When beta-silicon nitride (#176) (at 15 gigapascals) is calculated with SevenNet-l3i5 (machine-learned potential), the lowest q = 0 optical phonon frequency ν_opt (minus sign if imaginary) is 148.9 1/cm.
We ran SevenNet-l3i5 (machine-learned potential) on Sc2GaAl3N6 (Cm) (+2% uniaxial strain along [001]) and found that its cell volume per atom is 12.2 Å3/atom.
When double perovskite barium nickel tungstate is calculated with MS2, the cell volume per atom is 13.1 Å3/atom. Experimentally, Ba2NiWO6 (Fm-3m) has a volume of 13.11 Å³/atom (diffraction).
When ordered Si₀.₅Sn₀.₅ (#194) is calculated with DFT (PBEsol), the volumetric mass density is 4.548 g/cc, the ⟨dNN⟩ is 2.467 Å, the cell parameter a is 4.236 Å, the c is 13.80 Å and the average distance from the Sn site to its 4 nearest neighbors is 2.653 Å.